{"compound": "ordered VW0.5Mo0.5", "space_group": "Fm-3m", "system": "using the Ta2WMo cell parameters", "method": "PET-MAD-S 1.6 (machine-learned potential)", "remark": "without LO-TO splitting", "highest phonon wavenumber at q = 0 (without LO–TO splitting) [cm⁻¹]": 205}
{"compound": "CoIr3Sb4Te4", "space_group": "R3", "method": "PBEsol", "remark": "without LO-TO splitting", "highest phonon wavenumber at q = 0 (without LO–TO splitting) [cm⁻¹]": 238}
{"compound": "K2ZrF6", "space_group": "P-31m", "method": "r2SCAN+D3(BJ)-ATM", "remark": "without LO-TO splitting", "highest phonon wavenumber at q = 0 (without LO–TO splitting) [cm⁻¹]": 577}
{"compound": "cubic Cu3N", "system": "biaxially strained by +1.6% in the (110) plane", "method": "PBEsol", "remark": "without LO-TO splitting", "highest phonon wavenumber at q = 0 (without LO–TO splitting) [cm⁻¹]": 685, "measured": "Cu3N (cubic anti-ReO3, Pm-3m): highest zone-centre phonon 629.1 cm⁻¹ (film, FTIR reflectivity and transmissivity)"}